DFT results

* GaY₂BP₄ in Pm, in the unit cell of GaIn₂BP₄: HSE calculated E_gap 0.62 eV
* Hf4ZnAlO2 in P-6m2: GGA-PBEsol (remark: doubtful: it relaxed to a cell whose proportions differ from the given one's by over 8%) stiffness matrix element C33 212.2 GPa, stiffness matrix element C44 61.22 GPa, isotropic Poisson ratio (VRH) 0.332, isotropic aggregate VP 4.449 km s⁻¹, polycrystalline transverse sound velocity 2.229 km s⁻¹, Debye temperature from elastic wave velocities 300.4 K
* Ta₂W₃Ti₂ in R3̄m: GGA-PBEsol D(E) averaged from about 0.2 eV below to about 0.2 eV above EF 1.206 states/eV per atom, VRH shear modulus G 69.45 GPa, Hill Young's modulus EH 188.5 GPa, stiffness matrix element C11 316.6 GPa, stiffness matrix element C12 161.9 GPa, stiffness matrix element C13 174.9 GPa
* PbBr3 in C2/m, +3.38% shear strain between [100] and [010]: rev-vdW-DF2 strain energy 1.434 meV per atom, shear stress τ 0.347 GPa
* Pd₂AuZn₃ in P4/mmm: optB86b-vdW volume per atom 14.7 Å^3/atom
* cubic perovskite cesium calcium bromide in Pm3̄m, +1% uniaxial strain parallel to [001]: r²SCAN+D3(BJ) volume per atom 36.8 Å^3/atom
* Au₂AgZn in P4/mmm: GGA-PBEsol stiffness matrix element C33 152.2 GPa, stiffness matrix element C44 57.02 GPa, isotropic Poisson ratio (VRH) 0.418, isotropic aggregate VP 3.477 km s⁻¹, polycrystalline transverse sound velocity 1.307 km s⁻¹, Debye temperature from elastic wave velocities 175.1 K
* WV in Fd3̄m: MS-B86bl D(E) averaged from about 0.2 eV below to about 0.2 eV above EF 0.914 states/eV per atom
* barium cyanamide in R3̄m, (0001) in-plane biaxial strain of +1%, no out-of-plane cell relaxation: G0W0+BSE binding energy Eb of the lowest-energy direct exciton 1.347 eV, lowest bright exciton energy 4.931 eV, index of refraction at 589 nm (excitons included) 1.868
* CsRbSnBrCl3I2 in C2: TASK (remark: doubtful) directionally averaged hole effective mass (harmonic mean) 1.542 mₑ
* Al3P2N in P-4m2: GGA-PBEsol static dielectric constant ε0 12.1
* LaAlSi in P-6m2, on the lattice of LaAlGe: HISS softest optical mode frequency at q = 0 (negative if unstable) 92.08 cm⁻¹
* Cu3BiSe4 in P-43m: HSE calculated E_gap 0.00 eV
* Ag₃Ga₃S₃Te₂Se in P31m: rVV10 D(E) averaged from about 0.4 eV below to about 0.4 eV above EF 0.532 states/eV per atom, stiffness matrix element C11 32.08 GPa, stiffness matrix element C12 32.02 GPa, stiffness matrix element C13 25.83 GPa, stiffness matrix element C33 45.78 GPa, stiffness matrix element C44 4.54 GPa
* Ba2MgIn3 in Cm, +1.5% biaxial strain in the (001) plane: r²SCAN calculated E_gap 0.00 eV
* Nb₄Co₃Ir in I4/mmm, -4.5% uniaxial strain parallel to [110]: HSE (remark: without LO-TO splitting) ω_max(Γ) 282 cm⁻¹
* 2H-SiC in P63mc, +6.75% shear strain between [11-20] and [1-100]: r²SCAN (remark: without LO-TO splitting) ω_max(Γ) 849 cm⁻¹; vs experiment: unstrained SiC (3-layer polytype, F-43m): highest zone-centre phonon = 795 cm⁻¹ (Raman)
* AgHg₂BSe₄ in I4̄: LC-ωPBE calculated E_gap 5.04 eV
* Ti6PtIn in Pm-3: GGA-PBEsol isotropic Poisson ratio (VRH) 0.312, isotropic aggregate VP 5.431 km s⁻¹, polycrystalline transverse sound velocity 2.841 km s⁻¹, Debye temperature from elastic wave velocities 373.1 K
* Ag₃VTe₄ in P4̄3m: AM05 (remark: doubtful) electron band mass 2.70 mₑ
* AlSiTe₃ in P3̄1m: optPBE-vdW volume per atom 30.6 Å^3/atom
* Ca2Ni3 in P-3m1: MS2 (remark: doubtful: it includes the strain energy of another functional's geometry) formation energy from the elements -0.02 eV/atom
* Na₂MgHgF₆ in R3, -0.5% uniaxial strain parallel to [11̄00]: GW (G₀W₀@PBE) calculated minimum direct band gap 6.105 eV
* nickel disilicide in Fm3̄m, (111)-plane biaxial strain: +1.2%: MACE-MPA-0 (machine-learned potential) strain energy 2.713 meV per atom, mean biaxial stress (tension positive) 2.640 GPa